Task: estimate the DFT-r2SCAN result for ZnMn8Ta3 (space group P3m1).
Answer: largest sphere-integrated spin magnetic moment 2.73 μB

Task: estimate the r2SCAN+U result for MoScAc2O6 (space group P2_1/c).
Answer: largest sphere-integrated spin magnetic moment 1.71 μB, mean spin splitting ⟨ΔE_s⟩ of the filled bands (topmost 1 eV) 0.015 eV, mean spin splitting ⟨ΔE_s⟩ of the empty bands (lowest 1 eV) 0.026 eV and energy difference E_non-AM − E_AM between the most stable non-altermagnetic and altermagnetic orders 0.1 meV per magnetic atom

Q: What does r2SCAN+U give for U3Ba4KO12 (space group Im-3m)?
A: The largest sphere-integrated spin magnetic moment is 0.82 μB.

Q: What does DFT-r2SCAN give for Al3Mn4Y2C3 (space group C2/c)?
A: The largest sphere-integrated spin magnetic moment is 2.44 μB and the energy difference E_non-AM − E_AM between the most stable non-altermagnetic and altermagnetic orders is -41 meV per magnetic atom.

Task: estimate the DFT-r2SCAN result for CrAcOTe2 (space group C2/m).
Answer: largest sphere-integrated spin magnetic moment 3.27 μB

Task: estimate the r2SCAN+U+rVV10 result for MnNi2Cl6 (space group C2/m).
Answer: largest sphere-integrated spin magnetic moment 4.47 μB

Q: What does DFT-r2SCAN give for IrBi6O12 (space group R-3)?
A: The largest sphere-integrated spin magnetic moment is 1.01 μB.

Q: What does DFT-r2SCAN give for AlTiZr (space group Cmcm)?
A: The largest sphere-integrated spin magnetic moment is 0.44 μB.

Task: estimate the r2SCAN+U result for YCoF7 (space group P21/c).
Answer: largest sphere-integrated spin magnetic moment 0.87 μB and energy difference E_non-AM − E_AM between the most stable non-altermagnetic and altermagnetic orders -0.6 meV per magnetic atom

Task: estimate the DFT-r2SCAN result for Cr2S3 (space group P2_1/m).
Answer: largest sphere-integrated spin magnetic moment 2.71 μB
In the lab, Cr2S3 (β, R-3) shows an ordered moment of 1.36 μB (for Cr, 4.2 K, Cr II site).

Task: estimate the r2SCAN+rVV10 result for CdAgCl6 (space group P-1).
Answer: largest sphere-integrated spin magnetic moment 0.38 μB

Q: What does r2SCAN+U+rVV10 give for Fe2Cs6O5 (space group Cm)?
A: The largest sphere-integrated spin magnetic moment is 3.21 μB.

Task: estimate the DFT-r2SCAN result for Sr2YbRuO6 (space group P21/c).
Answer: largest sphere-integrated spin magnetic moment 1.57 μB and energy difference E_non-AM − E_AM between the most stable non-altermagnetic and altermagnetic orders -1.1 meV per magnetic atom
Experimentally, it has an ordered moment of 2.1 μB (monoclinic ordered double perovskite, for Ru, 2 K, neutron powder diffraction).

Task: estimate the r2SCAN+U result for GaFe2O4 (space group C2/c).
Answer: largest sphere-integrated spin magnetic moment 3.99 μB and energy difference E_non-AM − E_AM between the most stable non-altermagnetic and altermagnetic orders -10 meV per magnetic atom

Q: What does DFT-r2SCAN give for IrSrTeO6 (space group P312)?
A: The largest sphere-integrated spin magnetic moment is 0.46 μB.

Task: estimate the r2SCAN+U result for GaPdNiF6 (space group C2/c).
Answer: largest sphere-integrated spin magnetic moment 1.74 μB and energy difference E_non-AM − E_AM between the most stable non-altermagnetic and altermagnetic orders -70 meV per magnetic atom